Simulation summary

SrO6Br2 (space group #15)
functional: GGA-PBEsol
static dielectric constant: 8.6

CsScH2P2O8 (space group P21/c)
functional: GGA-PBEsol
static dielectric constant: 8.6

Sb6TeO12 (space group #148)
functional: GGA-PBEsol
static dielectric constant: 15.4

HfLi2K2S4 (space group #12)
functional: GGA-PBEsol
static dielectric constant: 18.5

Mg3BeS4 (space group #215)
functional: GGA-PBEsol
static dielectric constant: 7.2

CoZnKH6 (space group #149)
functional: GGA-PBEsol
static dielectric constant: 10.9

PbGaIO6 (space group #149)
functional: GGA-PBEsol
static dielectric constant: 17.1

AgPbTeF (space group #129)
functional: SOGGA
static dielectric constant: 55.3

Cs2TeCl4Br2 (space group I4/mmm)
functional: GGA-PBEsol
static dielectric constant: 8.0

BaCuTeF (space group P4/nmm)
functional: GGA-PBEsol
remark: doubtful
static dielectric constant: 14.2

HgCdBeS3 (space group #156)
functional: GGA-PBEsol
remark: doubtful
static dielectric constant: 13.4

cubic barium zirconium oxide (space group #221), -2% (110) biaxial strain
functional: GGA-PBEsol
remark: doubtful: two programs disagree under PBEsol
static dielectric constant: 82.7
measured: unstrained BaZrO3 (perovskite, Pm-3m): static permittivity 43 (298 K)

Li2CsBr3 (space group #115)
functional: GGA-PBEsol
static dielectric constant: 6.0

La2Hf2O7 (space group P21)
functional: GGA-PBEsol
static dielectric constant: 30.4
measured: La2Hf2O7 (phase not stated): static permittivity 22 (298 K, 25 nm epitaxial film on Si(001), high frequency, approximate, C-V accumulation capacitance)

MgZnO2 (space group R-3m)
functional: GGA-PBEsol
static dielectric constant: 16.2

Ba2UZnO6 (space group Fm-3m), +4.5% biaxial strain in the (001) plane, other dimensions held
functional: r²SCAN
static dielectric constant: 81.3

cadmium metasilicate (CdSiO3) (space group #14)
functional: GGA-PBEsol
static dielectric constant: 8.9

Ag2Rb5KBr4 (space group #12)
functional: GGA-PBEsol
static dielectric constant: 6.2

potassium lithium tungstate (KLiWO4) (space group #82)
functional: GGA-PBEsol
static dielectric constant: 4.8

Li9NTe3 (space group #221)
functional: GGA-PBEsol
static dielectric constant: 11.2

Cs3Cl2Br (space group #187)
functional: GGA-PBEsol
static dielectric constant: 5.9

Zn3Be3S4Te2 (space group #156)
functional: GGA-PBEsol
static dielectric constant: 9.0

HgLiRbTe2 (space group #119)
functional: GGA-PBEsol
remark: doubtful
static dielectric constant: 15.2

HgKO (space group #12)
functional: GGA-PBEsol
remark: doubtful
static dielectric constant: 14.8

potassium tetrachloroplumbate(II) (K2PbCl4) (space group #12)
functional: GGA-PBEsol
static dielectric constant: 10.3

orthorhombic potassium metaaluminate, +1.6% (001) biaxial strain
functional: r²SCAN
static dielectric constant: 8.1

LaBa2SbO6 (space group #148), (0001) biaxial strain, ε∥ = -1.5%, ε⊥ = 0
functional: GGA-PBEsol
static dielectric constant: 21.6
measured: unstrained LaBa2SbO6 (R-3): static permittivity 15.8 (polycrystal, resonant modes of a filled microwave cavity)

InGaAl5P7 (space group R3m)
functional: GGA-PBEsol
static dielectric constant: 11.2

inverse perovskite lithium strontium hydride (space group #221)
functional: GGA-PBEsol
static dielectric constant: 14.6

KCaPO4 (space group P21/c)
functional: GGA-PBEsol
static dielectric constant: 7.1

Sr2SiO4 (space group I4/mmm)
functional: GGA-PBEsol
static dielectric constant: 16.1

TaRb3SeTe3 (space group #160)
functional: GGA-PBEsol
static dielectric constant: 8.8